Calculated properties

## In2O3: In2O3 with 4 O added, in charge state −2, structure 81c8f2
PBEsol results
ΔE vs. initial structure: -0.13 eV

## SnS, doped with 10^19.82 cm⁻³ Na, grown at 700 °C with anion share 1 and 10^−2.5 bar of hydrogen, annealed at 275 °C
HSE (33% exact exchange) results
remark: hydrogen from H2 or its compound with the anion, whichever gives it the lower chemical potential
acceptor energy level: 0.00140 eV

## NaLiTiF6 (P312), (11-22) surface, against: InP
r2SCAN+rVV10 results
ionisation potential (IP) with the slab's exchange-correlation functional: 10.30 eV
EA (slab functional): 4.72 eV

## HfO2: the (−111) surface of monoclinic HfO2 with 2 Cl, 2 F and 2 H added, structure f9ef00
PBEsol results
ΔE vs. initial structure: -0.25 eV

## 4H-SiC:Al ([Al] = 10^17.75 cm⁻³, growth temperature 1550 °C, anion share 1)
HSE06 defect energies in mass action results
remark: an upper limit
log₁₀ of the concentration of compensating charges in cm⁻³: 12

## lanthanum osmium silicide LaOsSi (P4/nmm)
r2SCAN results
magnetic moment per atom: 0.00 μB/atom

## delafossite AgScO2 (R-3m), neutral Ag vacancy
r2SCAN results
change in total supercell magnetisation on introducing a vacancy: 0.00 μB

## AcAl11SiO17N2 (Cmc21)
r2SCAN results
ρ_calc: 4.75 g/cm^3
decomposition energy (negative if stable): 21 meV per atom
E_coh: 6.41 eV atom⁻¹

## ordered BeTe0.5Se0.5 (I-42d)
HSE06+D3 results
magnetic moment per atom: 0.00 μB/atom

## intermetallic YNi (Pm-3m), (110) slab, NSP calculation
r2SCAN results
vacuum work function: 3.16 eV

## YCI (C2/m)
r2SCAN+rVV10 results
atomic volume: 24.6 Å³/atom
experimental value: volume 24.03 Å³/atom (diffraction)

## Al/Ge co-doped 4H-SiC (N_Al = 10^20.1 cm⁻³, N_Ge = 10^19.8 cm⁻³, T_growth = 2100 °C, anion share = 1)
r2SCAN results
log10 hole carrier concentration (cm-3): 19.57
log₁₀ of the concentration of compensating charges in cm⁻³: 15.38
solute supersaturation Δμ: -0.486 eV